* Sc2ZnAl (Fm-3m): r²SCAN volume 18.9 Å³ per atom
* Pb3SnTi2O9 (P4mm): MACE-MPA-0 (machine-learned potential) volume 14.6 Å³ per atom
* FI$_{2}$KSn (P2$_{1}$/m, monoclinic): LDA volume 28.8 Å³ per atom
* BaIr$_{2}$Ti$_{2}$ (I4/mmm, tetragonal): HSE12s volume 21.1 Å³ per atom
* B$_{2}$FeW$_{2}$ (Immm, orthorhombic): PET-OMAD-S (machine-learned potential) volume 10.1 Å³ per atom
* O$_{3}$RuSr (I4/mcm, tetragonal), +2% uniaxial strain parallel to [001]: GGA-PBEsol volume 12.0 Å³ per atom [expt.: unstrained O3RuSr (Pnma): volume 12.08 Å³/atom (diffraction)]
* PtSe6Br2 (P-1): rVV10 volume 27.4 Å³ per atom
* MoO$_{6}$RbSe (P312, trigonal), +1% uniaxial strain parallel to [11$\bar{2}$0]: PET-OMat-S (machine-learned potential) volume 16.5 Å³ per atom
* BeHgS2 (P-4m2), -1.5% uniaxial strain along [001]: LDA volume 18.6 Å³ per atom
* GeLi$_{2}$S$_{2}$Se$_{2}$Sr (C2, monoclinic): r²SCAN+rVV10 volume 22.3 Å³ per atom
* Cd$_{5}$MgS$_{6}$ (Cm, monoclinic), -2.4% (010) biaxial strain: WC volume 24.1 Å³ per atom
* Mg2Zn2S2SeTe (Pm): PBEsol+D3(BJ) volume 23.3 Å³ per atom